DFT results

Calculations on Cs4PbCTe in R3m, no. 160 with HSEsol yield a calculated Eg^dir of 1.792 eV.
Calculations on ordered Si0.5Ge0.5 in R-3m, no. 166 (+0.5% [0001] uniaxial strain) with HSE06@PBE yield a calculated Eg^dir of 1.625 eV.
With GW (G₀W₀@PBE), we obtain for LiC in Immm (+1% biaxial strain in the (010) plane) a calculated Eg^dir of 5.586 eV.
Calculations on rhombohedral BFO (P = 2.5 GPa) with r2SCAN yield a calculated Eg^dir of 1.926 eV.
Calculations on InAl4P3As2 in R3m, no. 160 ((0001) plane strained biaxially by +1.6%) with LDA yield a calculated Eg^dir of 1.529 eV.
Calculations on ordered Sn0.25Ge0.75O2 in C2, no. 5 (constrained to the SnSi3O8 lattice) with HSE06@PBE yield a calculated Eg^dir of 4.588 eV.
With PBEsol, we obtain for GeAs2S4 in Pnma, no. 62 a calculated Eg^dir of 0.924 eV.
With GW (G₀W₀@PBE), we obtain for hexagonal gallium(III) nitride a calculated Eg^dir of 2.620 eV. As measured, GaN (P63mc) has a band gap of 3.34 eV.
With GFN1-xTB (tight binding), we obtain for W3MoS4Se4 in Pmm2, no. 25 a calculated Eg^dir of 1.349 eV.
Calculations on MgAlSe2I in P2/m, no. 10 with PBE+D3(BJ) yield a calculated Eg^dir of 1.452 eV.
With revTPSS, we obtain for SnGeSiN4 in Pm a calculated Eg^dir of 1.800 eV.
With HSE06+D3(BJ), we obtain for ordered In0.5Ga0.5N in P3m1, no. 156 a calculated Eg^dir of 1.442 eV. As measured, In0.5Ga0.5N (alloy, wurtzite, P63mc) has a band gap of 1.75 eV (film, 295 K, optical absorption).
Calculations on Ga6P4SbAs in Pm, no. 6 ((001) plane strained biaxially by -2.4%) with HSE06@PBE yield a calculated Eg^dir of 1.045 eV.
Calculations on Mg2ZnO3 in P-3m1, no. 164 (-1% [0001] uniaxial strain) with GW (G₀W₀@PBE) yield a calculated Eg^dir of 5.228 eV.
Calculations on Li7VAs4 in C2/c, no. 15 with optB88-vdW yield a calculated Eg^dir of 1.064 eV.
Calculations on Cd3Mg3S5Te in P3m1, no. 156 with PBEsol yield a calculated Eg^dir of 0.185 eV.
Calculations on Cd2Zn3SeTe4 in Imm2, no. 44 with LDA yield a calculated Eg^dir of 0.743 eV.
With HSE06, we obtain for GeSn2S3Se3 in P3m1, no. 156 a calculated Eg^dir of 1.124 eV.
Calculations on ordered AlP0.5As0.5 in R3m, no. 160 (constrained to the Ga2PAs lattice) with PBE0 yield a calculated Eg^dir of 3.616 eV.
With HSE06@PBE, we obtain for PbGeO2 in Pnma, no. 62 (constrained to the CdGeO2 lattice) a calculated Eg^dir of 1.987 eV.
With PBEsol, we obtain for a two-dimensional crystal of SnPtS2Se2 a calculated Eg^dir of 1.504 eV.
With PBE0@PBE, we obtain for ordered Cd0.5Zn0.5Se in P3m1, no. 156 (+1% [0001] uniaxial strain) a calculated Eg^dir of 2.281 eV. As measured, unstrained Cd0.5Zn0.5Se (alloy, F-43m) has a band gap of 2.1 eV (experimental value quoted from Adachi's 2009 compilation).
Calculations on InBN2 in P3m1, no. 156 with GW (G₀W₀@PBE) yield a calculated Eg^dir of 1.470 eV.
Calculations on Na3SbS4 in I-43m (-2% uniaxial strain along [111]) with GW (G₀W₀@PBE) yield a calculated Eg^dir of 3.394 eV.
With GW (G₀W₀@PBE), we obtain for B1 caesium iodide a calculated Eg^dir of 5.984 eV. As measured, CsI (Pm-3m) has a band gap of 6.2 eV.
With PBEsol, we obtain for Mg2CdO3 in Immm, no. 71 a calculated Eg^dir of 2.185 eV.
Calculations on 4H-zinc(II) sulfide ((0001) plane strained biaxially by -0.8%) with r²SCAN+rVV10 yield a calculated Eg^dir of 2.558 eV. In the lab, unstrained ZnS (4H, P63mc) shows a band gap of 3.85 eV.
Calculations on WO3 in Pm-3m with GW (G₀W₀@PBE) yield a calculated Eg^dir of 2.000 eV. Experimentally, WO3 (P21/c) has a smallest direct gap of 3.5 eV (direct optical gap, photoelectrochemical).
With PBEsol, we obtain for InBAsP in Pmn21, no. 31 ((001) plane strained biaxially by -1.6%) a calculated Eg^dir of 0.166 eV.
With HSE06@PBE, we obtain for InGa2P3 in Imm2, no. 44 a calculated Eg^dir of 1.798 eV.
With HSE06@PBE, we obtain for BaSrHf2O6 in Cmmm, no. 65 (ε = +1.5% along [100], all other strain components zero) a calculated Eg^dir of 5.552 eV.
With HSE06@PBE, we obtain for SrCaF4 in R-3m a calculated Eg^dir of 9.345 eV.